Computed values

According to r²SCAN, the (001) surface plane of Nb3SnC (space group Cmcm, orthorhombic) has a surface energy of 2.07 J/m².
At the HSE06 (on a learned potential's structures, which DFT didn't relax again where its forces were small, with any size correction from that potential's own relaxations, and in HSE06's lattice) level, Ga2AlN3 (space group Cmc21, orthorhombic) (ion: Li, by: interstitial, directions: 1) shows a migration barrier for interstitial Li along the easiest path, by HSE06 of 1.255 eV.
According to r²SCAN+rVV10, BaPd3Cu2 (space group P6/mmm, hexagonal) (face: (1 0 0)) has a surface energy of the lowest termination of (100) of 1.07 J/m² and a work function of the lowest termination of (100) of 2.97 eV.
At the HSE06 with spin-orbit coupling level, ScIn2S4 (space group Imma, orthorhombic) shows a calculated band gap of 0.00 eV.
According to r²SCAN, Ta24NbW7 (space group Fmmm) has a net moment of 0.00 μB per atom.
According to r²SCAN, Hf4CN (space group I41md) (no spin) has an energy of formation of -1.04 eV per atom.
According to r²SCAN+rVV10, the (001) surface of Cu16Hg7IrSi8Te24S8 (space group Cm) has a surface energy of 0.46 J/m².
At the r²SCAN+rVV10 level, scheelite-type AgTcO4 (space group I41/a, tetragonal) shows a density of 5.69 g/cm³, an energy above competing phases of -166 meV/atom and a cohesive energy of 4.78 eV/atom.
At the r²SCAN level, the (130) surface plane of LaIrIn2 (space group Cmcm, orthorhombic) shows a surface energy of 0.90 J/m².
According to r²SCAN+rVV10, AgMgGaSe3 (space group C2221, orthorhombic) has a volume of 24.9 Å³ per atom.
According to r²SCAN+rVV10, SrCu3As2 (space group C2/m, monoclinic) has a shear modulus of 38 GPa and a Young's modulus of 97 GPa.
At the HSE06 level, Ti2SnO6 (space group P42/mnm) shows a calculated least direct gap of 3.32 eV, a calculated band gap with spin-orbit coupling of 3.32 eV, a density of 5.27 g/cm³ and an energy above competing phases of 50 meV/atom.
According to r²SCAN, the (100) surface of NaPaO3 (space group Pm-3m) has an ionization potential of 4.09 eV.
According to HSE06, rock-salt CaSe (space group Fm-3m) has a calculated band gap of 2.96 eV. When it is measured, the band gap is 3.85 eV (NaCl type, single crystal, 2 K, indirect, X conduction band to Gamma valence band).
At the r²SCAN+U level, Ba2FeUO6 (space group I4/mmm, tetragonal) shows a largest atomic moment of 3.42 μB, a magnetisation of 0.00 T and a lead of parallel spins over the best other order of -2 meV per magnetic atom.
At the HSE06 with spin-orbit coupling where it matters, at 300 K level, β-HfMo2O8 (space group C2/c) shows a density-of-states mass of the electrons in HSE06 of 1.59 mₑ.
According to r²SCAN, Fe2Ga3 (space group I4/mmm, tetragonal) has a volume of 13.5 Å³ per atom.
According to r²SCAN, Ti4SiC3 MAX phase (nonmagnetic calculation) has a shear modulus of 162 GPa and a Young's modulus of 384 GPa.
According to r²SCAN, Th2Zn17-type Sm2Fe15Al2 has an energy of formation of -0.01 eV per atom.
According to r²SCAN, K2Sn(SO4)2 (space group R-3m, rhombohedral) has a volume of 13.8 Å³ per atom.
According to r²SCAN+rVV10, Va(Sb)^{×} in MgSb2Se4 (space group C2/m, monoclinic) has a change of the net moment by a vacancy of 0.00 μB.
At the r²SCAN level, Cu16FeGa15Se24S8 (space group P1, triclinic) shows an energy of formation of -0.59 eV per atom.
According to r²SCAN, Pr6GeN4 (space group Cmcm, orthorhombic) (remark: 4f moments left out; the magnetic order is undecided) has a largest atomic moment of 0.12 μB, a magnetisation of 0.05 T and a size of the spin polarisation at Fermi level of 16 %.
According to HSE06, InAl2N3 (space group Cmc21, orthorhombic) has a bulk modulus in HSE06 of 189 GPa, a shear modulus in HSE06 of 105 GPa and a Young's modulus in HSE06 of 265 GPa.
At the r²SCAN+rVV10 level, Ga2V4O9 (space group P-3c1, trigonal) shows a net moment of 0.00 μB per atom.
At the r²SCAN level, the (311) surface plane of Ta3Cr3N (space group Fd-3m, cubic) shows a surface energy of 3.08 J/m².
According to r²SCAN, the (0001) surface of hcp Tm (space group P63/mmc) has a surface energy of 1.22 J/m².
According to r²SCANh, Sc17GaMo3O36 (space group P1, triclinic) has a volume of 11.2 Å³ per atom.
According to r²SCAN+rVV10, KPb2(CO3)2F (space group P63/mmc, hexagonal) has a volume of 13.8 Å³ per atom. When KPb2(CO3)2F (P63/mmc) is measured, the volume is 14.12 Å³/atom (296 K, diffraction).
At the r²SCAN level, the (021) surface plane of Zr3NiB3 (space group Cmcm, orthorhombic) (nonmagnetic calculation) shows a work function of 3.33 eV.
At the r²SCAN+rVV10 level, Na2MgCl4 (space group Pbam, orthorhombic) shows a net moment of 0.00 μB per atom.
According to r²SCAN, HfTaFe4 (space group P-3m1, trigonal) has a density of 11.52 g/cm³, an energy above competing phases of 13 meV/atom, a cohesive energy of 5.65 eV/atom and a states at Fermi level of 0.70 per eV per atom.